{"formula": "monoclinic Ag3TaSe2S2", "sg": "C2, monoclinic", "xc": "HSE06", "calculated bandgap [eV]": 1.70}
{"formula": "orthorhombic Sr2CdAs2", "sg": "Cmc21, orthorhombic", "xc": "HSE06+D3", "calculated smallest valence-to-conduction band separation at the same k-point [eV]": 1.40, "calculated Eg^SOC [eV]": 1.33, "calculated density [g/cc]": 5.34, "formation energy with respect to competing phases [meV per atom]": -57}
{"formula": "hexagonal Nb8Mo8Al4C12O", "sg": "P63/mmc, hexagonal", "case": "non-spin-polarized", "xc": "r²SCAN", "enthalpy of formation [eV per atom]": -0.52}
{"formula": "orthorhombic Ba7LuCu24O32", "sg": "Fmmm, orthorhombic", "xc": "r2SCAN+U", "enthalpy of formation [eV per atom]": -1.37}
{"formula": "hexagonal KNbS2", "sg": "P63/mmc, hexagonal", "xc": "r²SCAN", "volume [Å³/atom]": 20.2, "expt.": "volume 19.65 Å³/atom (diffraction)"}
{"formula": "tetragonal NbMn3Pd12", "sg": "P4/mmm, tetragonal", "xc": "r²SCAN", "enthalpy of formation [eV per atom]": -0.40}
{"formula": "tetragonal ScTiO", "sg": "P4/nmm, tetragonal", "xc": "r2SCAN+rVV10", "volume [Å³/atom]": 13.2}
{"formula": "InNbO4", "sg": "P2/c", "xc": "DD-r2SCANH with spin-orbit coupling", "calculated bandgap [eV]": 5.62}
{"formula": "tetragonal Hf3GeO8", "sg": "I-42m, tetragonal", "xc": "HSE06", "calculated smallest valence-to-conduction band separation at the same k-point [eV]": 6.57}
{"formula": "β-Ta", "sg": "P42/mnm", "case": "(111) surface", "xc": "PBEsol", "surface energy per unit area [J m⁻²]": 2.86, "expt.": "Ta (Im-3m): mean surface energy 2.5 J/m² (at the melting point)"}
{"formula": "monoclinic ZrTi5N4", "sg": "C2/m, monoclinic", "xc": "r²SCAN", "enthalpy of formation [eV per atom]": -1.59}
{"formula": "orthorhombic ZrTi2Ge", "sg": "Cmcm, orthorhombic", "xc": "r²SCAN", "enthalpy of formation [eV per atom]": -0.62}